Simulation summary

Crystal & Space group & Case & Method & Remark & Result & experiment \\
\hline
Au₃CrPt₄ & I4/mmm, tetragonal & - & GGA-PBEsol & - & lattice constant a 3.958 Å; lattice constant c 15.77 Å; density 19.12 g/cm³; mean distance to the nearest neighbour 2.748 Å & - \\
TaV₇ & I4/mmm, tetragonal & at p = 8 GPa & r²SCAN & - & lattice constant a 4.222 Å; lattice constant c 11.99 Å; density 8.349 g/cm³; mean distance to the nearest neighbour 2.562 Å; shortest distance from Ta to its first shell of neighbours 2.624 Å; longest distance from Ta to its first shell of neighbours 2.624 Å & - \\
FeBi2O6 & Pnnm & - & r²SCAN & - & lattice constant a 5.350 Å; lattice constant b 5.709 Å; lattice constant c 8.461 Å; density 7.322 g/cm³; mean distance to the nearest neighbour 1.947 Å; shortest distance from Bi to its first shell of neighbours 2.239 Å & - \\
C₁₂H₁₂Cl₄CuN₂ & P-1, triclinic & - & r2SCAN+D3(BJ) & - & lattice constant a 6.732 Å; lattice constant b 7.127 Å; lattice constant c 8.087 Å; density 1.860 g/cm³; mean distance to the nearest neighbour 1.289 Å & a = 8.506, b = 8.68, c = 11.71 Å (single crystal, 165 K, single-crystal X-ray diffraction, on the paper's own axes) \\
Mn2As2O7 & C2/m & spins ferromagnetic & r²SCAN & - & lattice constant a 6.750 Å; lattice constant b 8.760 Å; lattice constant c 4.835 Å; density 4.426 g/cm³; mean distance to the nearest neighbour 1.770 Å; β of the conventional cell 102.6 ° & Mn2As2O7 (C2/m): a = 6.745, b = 8.756, c = 4.8 Å (295 K, X-ray diffraction, on the paper's own axes) \\
Nb₅PdTaTi & Immm, orthorhombic & - & r²SCAN & - & lattice constant a 6.479 Å; lattice constant b 6.512 Å; lattice constant c 6.575 Å; density 9.575 g/cm³; mean distance to the nearest neighbour 2.824 Å & - \\
CrHf₂Si₂ & C2/m, monoclinic & spin-unpolarized & r²SCAN & - & lattice constant a 10.32 Å; lattice constant b 3.657 Å; lattice constant c 9.609 Å; density 9.695 g/cm³; mean distance to the nearest neighbour 2.491 Å & - \\
Co₄La₃LuSn₂ & Amm2, orthorhombic & - & GGA-PBEsol & - & lattice constant a 3.969 Å; lattice constant b 10.02 Å; lattice constant c 10.17 Å; density 8.741 g/cm³; mean distance to the nearest neighbour 2.603 Å; shortest distance from Sn to its first shell of neighbours 2.747 Å & - \\
FeS₄Ti₂ & F-43m, cubic & biaxial ε∥ = +3%, (111) plane & GGA-PBEsol & - & lattice constant a 9.980 Å; density 3.748 g/cm³; mean distance to the nearest neighbour 2.288 Å; shortest distance from S to its first shell of neighbours 2.204 Å; longest distance from S to its first shell of neighbours 2.470 Å; strain normal to the (111) plane -2.843 % & unstrained FeS4Ti2 (heideite, C2/m): density 3.95 g/cm³ \\
Ba₃Ge₄ & Immm, orthorhombic & - & r²SCAN & - & lattice constant a 4.290 Å; lattice constant b 5.076 Å; lattice constant c 19.66 Å; density 5.450 g/cm³; mean distance to the nearest neighbour 2.955 Å & - \\
Ag₂O₄PbSn & P-6m2, hexagonal & at p = 3 GPa & r²SCAN & - & lattice constant a 3.900 Å; lattice constant c 9.870 Å; density 7.735 g/cm³; mean distance to the nearest neighbour 2.150 Å; change in volume -2.972 % & - \\
CaS₃Sn₂ & P-3m1, trigonal & - & HSE & - & lattice constant a 4.095 Å; lattice constant c 10.10 Å; density 4.230 g/cm³; mean distance to the nearest neighbour 2.886 Å & - \\
AuEu & Cmcm, orthorhombic & biaxial ε∥ = -0.8%, (001) plane & GGA-PBEsol & - & lattice constant a 3.988 Å; lattice constant b 11.01 Å; lattice constant c 4.639 Å; density 11.38 g/cm³; mean distance to the nearest neighbour 3.005 Å; shortest distance from Au to its first shell of neighbours 2.931 Å & - \\
CrMo₄Si₃ & I4/mcm, tetragonal & - & r²SCAN & - & lattice constant a 9.579 Å; lattice constant c 4.773 Å; density 7.886 g/cm³; mean distance to the nearest neighbour 2.485 Å & - \\
Al₂CuNiRu & P3m1, trigonal & at p = 3 GPa & r²SCAN & - & lattice constant a 3.954 Å; lattice constant c 5.043 Å; density 6.744 g/cm³; mean distance to the nearest neighbour 2.412 Å; mean distance from the Ru site to its 11 nearest neighbours 2.581 Å & - \\
Pt4Cu3Al & I4/mmm & - & r²SCAN & - & lattice constant a 3.983 Å; lattice constant c 13.73 Å; density 15.21 g/cm³; mean distance to the nearest neighbour 2.618 Å & - \\
YSi3 & I4/mmm & - & r²SCAN & - & lattice constant a 7.215 Å; lattice constant c 10.86 Å; density 4.070 g/cm³; mean distance to the nearest neighbour 2.566 Å & - \\
Bi₄SSeTe₄ & R3m, rhombohedral & uniaxial strain ∥ [11-20]: +2% & r2SCAN+rVV10 & - & lattice constant a 4.295 Å; lattice constant c 60.44 Å; density 7.429 g/cm³; mean distance to the nearest neighbour 3.023 Å; shortest distance from S to its first shell of neighbours 3.010 Å; longest distance from S to its first shell of neighbours 3.039 Å & - \\
Fe₈MnPdPt₂ & Amm2, orthorhombic & - & r²SCAN & not the ground state & lattice constant a 3.959 Å; lattice constant b 5.201 Å; lattice constant c 15.52 Å; density 10.37 g/cm³; mean distance to the nearest neighbour 2.558 Å; shortest distance from Fe to its first shell of neighbours 2.542 Å & - \\
Cl₆NS₂Sb & Immm, orthorhombic & at p = 8 GPa & HSE06+D3 & - & lattice constant a 6.541 Å; lattice constant b 7.396 Å; lattice constant c 8.336 Å; density 3.398 g/cm³; mean distance to the nearest neighbour 2.074 Å; shortest distance from Sb to its first shell of neighbours 2.311 Å & Cl6NS2Sb (Immm): a = 7.07, b = 7.976, c = 9.299 Å (diffraction, on the paper's own axes) \\
W3MoO12 & I4mm & at 12 GPa & HSE & - & lattice constant a 7.369 Å; lattice constant c 7.693 Å; density 6.674 g/cm³; mean distance to the nearest neighbour 1.793 Å; shortest distance from Mo to its first shell of neighbours 1.702 Å; longest distance from Mo to its first shell of neighbours 1.856 Å & - \\
AlO₆Y₃ & R3, rhombohedral & - & GGA-PBEsol & - & lattice constant a 5.520 Å; lattice constant c 14.17 Å; density 5.191 g/cm³; mean distance to the nearest neighbour 2.031 Å; shortest distance from Al to its first shell of neighbours 1.938 Å; longest distance from Al to its first shell of neighbours 1.981 Å & - \\
Ga3AlAs3Sb & R3m & +2.4% biaxial strain in the (0001) plane & HSE & - & lattice constant a 4.193 Å; lattice constant c 39.81 Å; density 4.788 g/cm³; mean distance to the nearest neighbour 2.490 Å; shortest distance from Al to its first shell of neighbours 2.531 Å; longest distance from Al to its first shell of neighbours 2.665 Å & - \\
Sc2SiSe & R-3m & - & r²SCAN & - & lattice constant a 3.846 Å; lattice constant c 19.34 Å; density 3.961 g/cm³; mean distance to the nearest neighbour 2.718 Å & - \\